First-principles data

compound; space group; functional; result; experiment
Y2O2S; P63/mmc; Boltzmann equation in the hybrid HSE06; "relative weight of the Wigner coherence term in κ_lat at 300 K (BTE with the HSE06 hybrid functional) 1.16 %; max/min LTC anisotropy at 300 K (DFT-HSE06 + BTE) 1.50; lowest directional lattice thermal conductivity at 300 K from the Boltzmann transport equation with HSE06 11.00 W/(m K); mean frequency-normalised phonon linewidth at 300 K from HSE06 Boltzmann transport 1.08 %; average lattice thermal conductivity at 300 K (HSE06) 14.6 W/(m K)"; -
Cu5ZnO8 (copper zinc oxide); I-4m2; Boltzmann equation in the hybrid HSE06; "relative weight of the Wigner coherence term in κ_lat at 300 K (BTE with the HSE06 hybrid functional) 3.97 %; mean frequency-normalised phonon linewidth at 300 K from HSE06 Boltzmann transport 1.51 %"; -
Hg2Ga4GeSiP8; P-42m; Boltzmann equation in the hybrid HSE06; "relative weight of the Wigner coherence term in κ_lat at 300 K (BTE with the HSE06 hybrid functional) 0.60 %; max/min LTC anisotropy at 300 K (DFT-HSE06 + BTE) 1.29; lowest directional lattice thermal conductivity at 300 K from the Boltzmann transport equation with HSE06 11.41 W/(m K); mean frequency-normalised phonon linewidth at 300 K from HSE06 Boltzmann transport 0.51 %; average lattice thermal conductivity at 300 K from the Boltzmann transport equation (HSE06) 13.65 W/(m K); HSE06 mean lattice thermal conductivity κ_lat at 300 K including boundary scattering in 50 nm grains 3.8 W/(m K)"; -
LaWB4 (lanthanum tungsten boride); P6/mmm; Boltzmann equation in the hybrid HSE06; "relative weight of the Wigner coherence term in κ_lat at 300 K (BTE with the HSE06 hybrid functional) 0.49 %; mean frequency-normalised phonon linewidth at 300 K from HSE06 Boltzmann transport 0.55 %"; -
Tl2VO3 (thallium vanadium oxide); Pnma; Boltzmann equation in the hybrid HSE06; "relative weight of the Wigner coherence term in κ_lat at 300 K (BTE with the HSE06 hybrid functional) 31.88 %; mean frequency-normalised phonon linewidth at 300 K from HSE06 Boltzmann transport 6.60 %"; -
SnW2O8 (tin tungsten oxide); P2/c; Boltzmann equation in the hybrid HSE06; "relative weight of the Wigner coherence term in κ_lat at 300 K (BTE with the HSE06 hybrid functional) 3.60 %; max/min LTC anisotropy at 300 K (DFT-HSE06 + BTE) 1.40; lowest directional lattice thermal conductivity at 300 K from the Boltzmann transport equation with HSE06 7.64 W/(m K); mean frequency-normalised phonon linewidth at 300 K from HSE06 Boltzmann transport 1.40 %; average lattice thermal conductivity at 300 K from the Boltzmann transport equation (HSE06) 8.89 W/(m K); HSE06 mean lattice thermal conductivity κ_lat at 300 K including boundary scattering in 20 nm grains 2.8 W/(m K)"; -
NaZnSb (sodium zinc antimonide); Pnma; Boltzmann equation in the hybrid HSE06; "relative weight of the Wigner coherence term in κ_lat at 300 K (BTE with the HSE06 hybrid functional) 12.00 %; max/min LTC anisotropy at 300 K (DFT-HSE06 + BTE) 1.67; lowest directional lattice thermal conductivity at 300 K from the Boltzmann transport equation with HSE06 1.06 W/(m K); mean frequency-normalised phonon linewidth at 300 K from HSE06 Boltzmann transport 2.90 %; average lattice thermal conductivity at 300 K (HSE06) 1.52 W/(m K)"; NaZnSb (P4/nmm): thermal conductivity 1.5 W/(m K) (polycrystal, 100% dense, 295 K, less the electrons' part, total less Wiedemann-Franz part)
LiAlGe2Si5As2; C2/m; Boltzmann equation in the hybrid HSE06; "relative weight of the Wigner coherence term in κ_lat at 300 K (BTE with the HSE06 hybrid functional) 2.00 %; HSE06 average phonon linewidth-to-frequency ratio at 300 K 1.0 %; average lattice thermal conductivity at 300 K from the Boltzmann transport equation (HSE06) 10.73 W/(m K)"; -
Ba2CuO3; Immm; Boltzmann equation in the hybrid HSE06; "relative weight of the Wigner coherence term in κ_lat at 300 K (BTE with the HSE06 hybrid functional) 4.46 %; mean frequency-normalised phonon linewidth at 300 K from HSE06 Boltzmann transport 3.28 %"; -
TlNi3ScHf3Te8; Pm; Boltzmann equation in the hybrid HSE06; "relative weight of the Wigner coherence term in κ_lat at 300 K (BTE with the HSE06 hybrid functional) 10.43 %; max/min LTC anisotropy at 300 K (DFT-HSE06 + BTE) 17.74; lowest directional lattice thermal conductivity at 300 K from the Boltzmann transport equation with HSE06 0.11 W/(m K); mean frequency-normalised phonon linewidth at 300 K from HSE06 Boltzmann transport 2.53 %; average lattice thermal conductivity at 300 K (HSE06) 0.98 W/(m K)"; -
AlV3O6F2; C2/m; Boltzmann equation in the hybrid HSE06; "relative weight of the Wigner coherence term in κ_lat at 300 K (BTE with the HSE06 hybrid functional) 1.57 %; HSE06 average phonon linewidth-to-frequency ratio at 300 K 0.9 %"; -
CuInSeS; I212121; Boltzmann equation in the hybrid HSE06; "relative weight of the Wigner coherence term in κ_lat at 300 K (BTE with the HSE06 hybrid functional) 1.92 %; max/min LTC anisotropy at 300 K (DFT-HSE06 + BTE) 1.06; lowest directional lattice thermal conductivity at 300 K from the Boltzmann transport equation with HSE06 5.46 W/(m K); HSE06 average phonon linewidth-to-frequency ratio at 300 K 2.9 %; average lattice thermal conductivity at 300 K from the Boltzmann transport equation (HSE06) 5.59 W/(m K)"; -
CsCuPTeSe2; P21/c; Boltzmann equation in the hybrid HSE06; "relative weight of the Wigner coherence term in κ_lat at 300 K (BTE with the HSE06 hybrid functional) 33.00 %; max/min LTC anisotropy at 300 K (DFT-HSE06 + BTE) 3.19; lowest directional lattice thermal conductivity at 300 K from the Boltzmann transport equation with HSE06 0.17 W/(m K); mean frequency-normalised phonon linewidth at 300 K from HSE06 Boltzmann transport 4.50 %; average lattice thermal conductivity at 300 K (HSE06) 0.31 W/(m K)"; -
MgGeN2; Pca21; Boltzmann equation in the hybrid HSE06; "relative weight of the Wigner coherence term in κ_lat at 300 K (BTE with the HSE06 hybrid functional) 0.94 %; max/min LTC anisotropy at 300 K (DFT-HSE06 + BTE) 1.12; lowest principal lattice thermal conductivity κ_lat at T = 300 K with the HSE06 hybrid functional 44.9 W/(m K); mean frequency-normalised phonon linewidth at 300 K from HSE06 Boltzmann transport 0.40 %; average lattice thermal conductivity at 300 K from the Boltzmann transport equation (HSE06) 48.39 W/(m K)"; -
Pt2GeP2S; Pca21; Boltzmann equation in the hybrid HSE06; "relative weight of the Wigner coherence term in κ_lat at 300 K (BTE with the HSE06 hybrid functional) 0.23 %; max/min LTC anisotropy at 300 K (DFT-HSE06 + BTE) 1.27; lowest directional lattice thermal conductivity at 300 K from the Boltzmann transport equation with HSE06 32.32 W/(m K); mean frequency-normalised phonon linewidth at 300 K from HSE06 Boltzmann transport 0.17 %; average lattice thermal conductivity at 300 K (HSE06) 37.1 W/(m K)"; -
SrCuSF; P4/nmm; Boltzmann equation in the hybrid HSE06; "relative weight of the Wigner coherence term in κ_lat at 300 K (BTE with the HSE06 hybrid functional) 11.72 %; max/min LTC anisotropy at 300 K (DFT-HSE06 + BTE) 1.79; lowest directional lattice thermal conductivity at 300 K from the Boltzmann transport equation with HSE06 1.38 W/(m K); mean frequency-normalised phonon linewidth at 300 K from HSE06 Boltzmann transport 7.90 %; average lattice thermal conductivity at 300 K (HSE06) 2.1 W/(m K)"; -
BaLaY3Si3O13; P-3; Boltzmann equation in the hybrid HSE06; "relative weight of the Wigner coherence term in κ_lat at 300 K (BTE with the HSE06 hybrid functional) 30.39 %; max/min LTC anisotropy at 300 K (DFT-HSE06 + BTE) 1.04; lowest directional lattice thermal conductivity at 300 K from the Boltzmann transport equation with HSE06 1.58 W/(m K); HSE06 average phonon linewidth-to-frequency ratio at 300 K 3.1 %; average lattice thermal conductivity at 300 K from the Boltzmann transport equation (HSE06) 1.62 W/(m K)"; -
ordered MgSe0.5S0.5; Pna21; Boltzmann equation in the hybrid HSE06; "relative weight of the Wigner coherence term in κ_lat at 300 K (BTE with the HSE06 hybrid functional) 1.40 %; max/min LTC anisotropy at 300 K (DFT-HSE06 + BTE) 1.12; lowest principal lattice thermal conductivity κ_lat at T = 300 K with the HSE06 hybrid functional 10.3 W/(m K); mean frequency-normalised phonon linewidth at 300 K from HSE06 Boltzmann transport 0.82 %; average lattice thermal conductivity at 300 K from the Boltzmann transport equation (HSE06) 10.74 W/(m K)"; -
ZnMnS2 (zinc manganese sulfide); Pmc21; Boltzmann equation in the hybrid HSE06; "relative weight of the Wigner coherence term in κ_lat at 300 K (BTE with the HSE06 hybrid functional) 0.59 %; mean frequency-normalised phonon linewidth at 300 K from HSE06 Boltzmann transport 1.77 %"; -
NiSb2O4; P42/mbc; Boltzmann equation in the hybrid HSE06; "relative weight of the Wigner coherence term in κ_lat at 300 K (BTE with the HSE06 hybrid functional) 10.16 %; HSE06 average phonon linewidth-to-frequency ratio at 300 K 2.2 %"; -
Pt2SnO6 (platinum tin oxide); P21/c; Boltzmann equation in the hybrid HSE06; "relative weight of the Wigner coherence term in κ_lat at 300 K (BTE with the HSE06 hybrid functional) 3.05 %; ratio of the largest to the smallest principal lattice thermal conductivity at 300 K calculated with the HSE06 hybrid functional 1.5; lowest principal lattice thermal conductivity κ_lat at T = 300 K with the HSE06 hybrid functional 12.05 W/(m K); HSE06 average phonon linewidth-to-frequency ratio at 300 K 1.2 %; average lattice thermal conductivity at 300 K from the Boltzmann transport equation (HSE06) 14.90 W/(m K)"; -
FePt2SbO8; Imm2; Boltzmann equation in the hybrid HSE06; "relative weight of the Wigner coherence term in κ_lat at 300 K (BTE with the HSE06 hybrid functional) 0.74 %; mean frequency-normalised phonon linewidth at 300 K from HSE06 Boltzmann transport 0.60 %"; -
MgHgS2; P-4m2; Boltzmann equation in the hybrid HSE06; "relative weight of the Wigner coherence term in κ_lat at 300 K (BTE with the HSE06 hybrid functional) 2.75 %; max/min LTC anisotropy at 300 K (DFT-HSE06 + BTE) 1.83; lowest directional lattice thermal conductivity at 300 K from the Boltzmann transport equation with HSE06 2.25 W/(m K); mean frequency-normalised phonon linewidth at 300 K from HSE06 Boltzmann transport 3.16 %; average lattice thermal conductivity at 300 K (HSE06) 3.49 W/(m K)"; -
AgCdVO4 (silver cadmium vanadium oxide); Pnma; Boltzmann equation in the hybrid HSE06; "relative weight of the Wigner coherence term in κ_lat at 300 K (BTE with the HSE06 hybrid functional) 37.00 %; ratio of the largest to the smallest principal lattice thermal conductivity at 300 K calculated with the HSE06 hybrid functional 1.3; lowest principal lattice thermal conductivity κ_lat at T = 300 K with the HSE06 hybrid functional 1.01 W/(m K); HSE06 average phonon linewidth-to-frequency ratio at 300 K 7.5 %; average lattice thermal conductivity at 300 K from the Boltzmann transport equation (HSE06) 1.19 W/(m K)"; -
Mg5SeS4; I4/mmm; Boltzmann equation in the hybrid HSE06; "relative weight of the Wigner coherence term in κ_lat at 300 K (BTE with the HSE06 hybrid functional) 6.69 %; max/min LTC anisotropy at 300 K (DFT-HSE06 + BTE) 1.48; lowest principal lattice thermal conductivity κ_lat at T = 300 K with the HSE06 hybrid functional 5.30 W/(m K); mean frequency-normalised phonon linewidth at 300 K from HSE06 Boltzmann transport 2.37 %; average lattice thermal conductivity at 300 K from the Boltzmann transport equation (HSE06) 7.03 W/(m K)"; -
ScGa2RhO6 (scandium gallium rhodium oxide); P-1; Boltzmann equation in the hybrid HSE06; "relative weight of the Wigner coherence term in κ_lat at 300 K (BTE with the HSE06 hybrid functional) 1.35 %; max/min LTC anisotropy at 300 K (DFT-HSE06 + BTE) 1.58; lowest directional lattice thermal conductivity at 300 K from the Boltzmann transport equation with HSE06 20.60 W/(m K); mean frequency-normalised phonon linewidth at 300 K from HSE06 Boltzmann transport 0.71 %; average lattice thermal conductivity at 300 K (HSE06) 25.9 W/(m K)"; -
AgAl3As2Se2; P-4m2; Boltzmann equation in the hybrid HSE06; "relative weight of the Wigner coherence term in κ_lat at 300 K (BTE with the HSE06 hybrid functional) 3.46 %; max/min LTC anisotropy at 300 K (DFT-HSE06 + BTE) 3.13; lowest directional lattice thermal conductivity at 300 K from the Boltzmann transport equation with HSE06 1.33 W/(m K); mean frequency-normalised phonon linewidth at 300 K from HSE06 Boltzmann transport 2.24 %; average lattice thermal conductivity at 300 K (HSE06) 3.2 W/(m K)"; -
Y3CuO6 (yttrium copper oxide); P-1; Boltzmann equation in the hybrid HSE06; "relative weight of the Wigner coherence term in κ_lat at 300 K (BTE with the HSE06 hybrid functional) 7.00 %; max/min LTC anisotropy at 300 K (DFT-HSE06 + BTE) 1.42; lowest directional lattice thermal conductivity at 300 K from the Boltzmann transport equation with HSE06 5.09 W/(m K); mean frequency-normalised phonon linewidth at 300 K from HSE06 Boltzmann transport 3.20 %; average lattice thermal conductivity at 300 K (HSE06) 6.2 W/(m K)"; -
Sr2Bi2O5 (strontium bismuth oxide); P21/m; Boltzmann equation in the hybrid HSE06; "relative weight of the Wigner coherence term in κ_lat at 300 K (BTE with the HSE06 hybrid functional) 9.86 %; max/min LTC anisotropy at 300 K (DFT-HSE06 + BTE) 2.20; lowest directional lattice thermal conductivity at 300 K from the Boltzmann transport equation with HSE06 1.36 W/(m K); mean frequency-normalised phonon linewidth at 300 K from HSE06 Boltzmann transport 3.26 %; average lattice thermal conductivity at 300 K (HSE06) 2.45 W/(m K)"; -
tetragonal CaWO4; -; Boltzmann equation in the hybrid HSE06; "relative weight of the Wigner coherence term in κ_lat at 300 K (BTE with the HSE06 hybrid functional) 14.65 %; max/min LTC anisotropy at 300 K (DFT-HSE06 + BTE) 1.05; lowest directional lattice thermal conductivity at 300 K from the Boltzmann transport equation with HSE06 2.30 W/(m K); mean frequency-normalised phonon linewidth at 300 K from HSE06 Boltzmann transport 3.17 %; average lattice thermal conductivity at 300 K (HSE06) 2.4 W/(m K)"; thermal conductivity 4.6 W/(m K) (single crystal)
4H-GaN; P63mc; Boltzmann equation in the hybrid HSE06; "relative weight of the Wigner coherence term in κ_lat at 300 K (BTE with the HSE06 hybrid functional) 0.07 %; max/min LTC anisotropy at 300 K (DFT-HSE06 + BTE) 1.14; lowest directional lattice thermal conductivity at 300 K from the Boltzmann transport equation with HSE06 163.02 W/(m K); mean frequency-normalised phonon linewidth at 300 K from HSE06 Boltzmann transport 0.17 %; average lattice thermal conductivity at 300 K from the Boltzmann transport equation (HSE06) 178.51 W/(m K); HSE06 mean lattice thermal conductivity κ_lat at 300 K including boundary scattering in 20 nm grains 18.7 W/(m K)"; GaN (wurtzite, P63mc): thermal conductivity 2.3 W/(cm K), or 230 W/(m K)
CuBe2BS4; P-42m; Boltzmann equation in the hybrid HSE06; "relative weight of the Wigner coherence term in κ_lat at 300 K (BTE with the HSE06 hybrid functional) 0.76 %; max/min LTC anisotropy at 300 K (DFT-HSE06 + BTE) 1.02; lowest directional lattice thermal conductivity at 300 K from the Boltzmann transport equation with HSE06 20.76 W/(m K); mean frequency-normalised phonon linewidth at 300 K from HSE06 Boltzmann transport 0.71 %; average lattice thermal conductivity at 300 K (HSE06) 20.9 W/(m K)"; -